* Hf6Al2C [Fm-3m]: GGA-PBEsol theoretical density 11.26 g/cm³, mean distance to the closest neighbouring atom 2.422 Å, a-axis length 8.754 Å, first-shell ⟨d⟩ at the Hf site 2.230 Å
* Zr2Ti2Hg [No. 65]: r²SCAN theoretical density 7.871 g/cm³, mean distance to the closest neighbouring atom 3.030 Å, a-axis length 4.348 Å, unit-cell parameter b 21.67 Å, unit cell dimension c 4.289 Å, Hg-site bond length averaged over the 12 nearest neighbours 3.063 Å
* CaTiPb2O6 [F-43m]: HSE theoretical density 7.544 g/cm³, mean distance to the closest neighbouring atom 2.135 Å, a-axis length 8.077 Å, Ti-site bond length averaged over the 6 nearest neighbours 1.933 Å
* Cd2Hg2SeTe3 [P1]: r²SCAN theoretical density 6.666 g/cm³, mean distance to the closest neighbouring atom 2.755 Å, a-axis length 9.142 Å, unit-cell parameter b 9.147 Å, unit cell dimension c 9.150 Å
* Cu2CaSiS3Se [Cm]: r²SCAN theoretical density 3.776 g/cm³, mean distance to the closest neighbouring atom 2.263 Å, a-axis length 8.136 Å, unit-cell parameter b 8.599 Å, unit cell dimension c 6.097 Å, ∠(a, c) of the conventional cell 130.2 deg
* Co4Au [No. 87], AFM stacking of FM (001) layers: GGA-PBEsol theoretical density 12.68 g/cm³, mean distance to the closest neighbouring atom 2.397 Å
* C12H4Br4Se2S4 [No. 2]: r2SCAN+rVV10 theoretical density 2.986 g/cm³, mean distance to the closest neighbouring atom 1.462 Å, a-axis length 7.250 Å, unit-cell parameter b 8.209 Å, unit cell dimension c 8.536 Å, first-shell ⟨d⟩ at the Br site 1.900 Å
* PdAu2In2 [No. 164]: r²SCAN theoretical density 11.80 g/cm³, mean distance to the closest neighbouring atom 2.753 Å, a-axis length 4.557 Å, unit cell dimension c 5.715 Å, Pd-site bond length averaged over the 6 nearest neighbours 2.848 Å
* ordered Sr6AgAl0.5In0.5 [No. 65]: r²SCAN theoretical density 3.383 g/cm³, mean distance to the closest neighbouring atom 3.578 Å, a-axis length 8.091 Å, unit-cell parameter b 21.12 Å, unit cell dimension c 8.094 Å, Al-site bond length averaged over the 8 nearest neighbours 3.416 Å
* Co4Al3Ni3 [P3m1]: r²SCAN theoretical density 6.980 g/cm³, mean distance to the closest neighbouring atom 2.443 Å, a-axis length 2.606 Å, unit cell dimension c 19.94 Å, Al-site bond length averaged over the 12 nearest neighbours 2.594 Å
* MgBi2O6 [P-31m]: r²SCAN theoretical density 7.714 g/cm³, mean distance to the closest neighbouring atom 2.124 Å, a-axis length 5.451 Å, unit cell dimension c 4.502 Å, Mg-site bond length averaged over the 6 nearest neighbours 2.171 Å
* Sc5Co4Si [No. 123]: GGA-PBEsol theoretical density 5.370 g/cm³, mean distance to the closest neighbouring atom 2.665 Å, a-axis length 3.114 Å, unit cell dimension c 15.58 Å, Si-site bond length averaged over the 12 nearest neighbours 2.894 Å
* Ti2V2SiGe [I4mm]: r²SCAN theoretical density 5.615 g/cm³, mean distance to the closest neighbouring atom 2.562 Å, a-axis length 3.568 Å, unit cell dimension c 13.86 Å, first-shell ⟨d⟩ at the Ti site 2.826 Å
* Sc2Ta2BC2 [No. 1]: r²SCAN theoretical density 8.226 g/cm³, mean distance to the closest neighbouring atom 2.191 Å, a-axis length 5.671 Å, unit-cell parameter b 6.500 Å, unit cell dimension c 6.511 Å, Ta-site bond length averaged over the 4 nearest neighbours 2.172 Å
* InAl4N2As3 [No. 119]: r²SCAN theoretical density 4.464 g/cm³, mean distance to the closest neighbouring atom 2.192 Å, a-axis length 3.709 Å, unit cell dimension c 25.71 Å, N-site bond length averaged over the 4 nearest neighbours 2.038 Å
* NbMoCo [No. 156]: r²SCAN theoretical density 9.056 g/cm³, mean distance to the closest neighbouring atom 2.687 Å, a-axis length 2.745 Å, unit cell dimension c 6.964 Å, Nb-site bond length averaged over the 12 nearest neighbours 2.817 Å
* Zr3MoSe2Te6 [P2/m]: r2SCAN+rVV10 theoretical density 6.320 g/cm³, mean distance to the closest neighbouring atom 2.761 Å, a-axis length 9.409 Å, unit-cell parameter b 3.801 Å, unit cell dimension c 9.503 Å, ∠(a, c) of the conventional cell 91.43 deg
* Hf2RuIr [No. 225]: r²SCAN theoretical density 15.80 g/cm³, mean distance to the closest neighbouring atom 2.810 Å, a-axis length 6.490 Å, Hf-site bond length averaged over the 8 nearest neighbours 2.810 Å
* WMo4C3 [No. 140]: r²SCAN theoretical density 10.75 g/cm³, mean distance to the closest neighbouring atom 2.273 Å, a-axis length 8.507 Å, unit cell dimension c 5.155 Å, C-site bond length averaged over the 10 nearest neighbours 2.478 Å
* CuAl2-type AgIn2, -1.5% [001] uniaxial strain: r²SCAN theoretical density 8.357 g/cm³, mean distance to the closest neighbouring atom 2.919 Å, longest Ag–neighbour distance in the first coordination sphere 2.966 Å, average lateral strain 0.557 %
* LiOsP2O6 [No. 160]: GGA-PBEsol theoretical density 4.426 g/cm³, mean distance to the closest neighbouring atom 1.719 Å, a-axis length 5.442 Å, unit cell dimension c 15.58 Å, P-site bond length averaged over the 6 nearest neighbours 2.333 Å
* In4BiAs2Sb [No. 21], ordered C222 structure: r²SCAN theoretical density 5.997 g/cm³, mean distance to the closest neighbouring atom 2.728 Å, a-axis length 6.380 Å, unit-cell parameter b 19.10 Å, unit cell dimension c 12.81 Å
* BaPt2Ge [No. 194]: r²SCAN theoretical density 10.54 g/cm³, mean distance to the closest neighbouring atom 2.773 Å, a-axis length 4.393 Å, unit cell dimension c 11.31 Å, Pt-site bond length averaged over the 6 nearest neighbours 2.658 Å
* Ca3Fe2O6 [No. 167]: r²SCAN theoretical density 4.363 g/cm³, mean distance to the closest neighbouring atom 2.050 Å, a-axis length 9.099 Å, unit cell dimension c 10.44 Å, Fe-site bond length averaged over the 6 nearest neighbours 1.998 Å
* K2NiF4-type Sr2VO4: r²SCAN theoretical density 5.243 g/cm³, mean distance to the closest neighbouring atom 2.100 Å, a-axis length 3.800 Å, unit cell dimension c 12.73 Å, V-site bond length averaged over the 6 nearest neighbours 1.935 Å; vs experiment: a = 3.839, c = 12.548 Å (powder, 305 K, synchrotron XRD)
* CsZn4P3 [No. 166]: GGA-PBEsol theoretical density 4.877 g/cm³, mean distance to the closest neighbouring atom 2.511 Å, a-axis length 4.011 Å, unit cell dimension c 35.72 Å, Cs-site bond length averaged over the 18 nearest neighbours 3.789 Å
* Ta2W3Ti2 [R-3m]: r²SCAN theoretical density 14.50 g/cm³, mean distance to the closest neighbouring atom 2.719 Å, a-axis length 4.563 Å, unit cell dimension c 19.23 Å, Ti-site bond length averaged over the 8 nearest neighbours 2.787 Å
* CrPt6P [P4/mmm]: GGA-PBEsol theoretical density 17.80 g/cm³, mean distance to the closest neighbouring atom 2.734 Å, a-axis length 3.866 Å, unit cell dimension c 7.823 Å, P-site bond length averaged over the 12 nearest neighbours 2.753 Å
* ordered Zr2Zn0.5Cd0.5 [No. 129]: GGA-PBEsol theoretical density 7.341 g/cm³, mean distance to the closest neighbouring atom 2.988 Å, a-axis length 3.080 Å, unit cell dimension c 25.89 Å, first-shell ⟨d⟩ at the Zr site 3.135 Å
* MnPt2Co3 [No. 12]: GGA-PBEsol theoretical density 13.91 g/cm³, mean distance to the closest neighbouring atom 2.563 Å, a-axis length 8.228 Å, unit-cell parameter b 3.670 Å, unit cell dimension c 5.188 Å, ∠(a, c) of the conventional cell 108.6 deg
* Na6CrS4 [No. 186]: r²SCAN theoretical density 2.217 g/cm³, mean distance to the closest neighbouring atom 2.599 Å, a-axis length 8.998 Å, unit cell dimension c 6.798 Å, Cr-site bond length averaged over the 4 nearest neighbours 2.397 Å
* WF4 [No. 139]: r2SCAN+rVV10 theoretical density 7.042 g/cm³, mean distance to the closest neighbouring atom 1.925 Å, a-axis length 3.998 Å, unit cell dimension c 7.666 Å, W-site bond length averaged over the 6 nearest neighbours 1.958 Å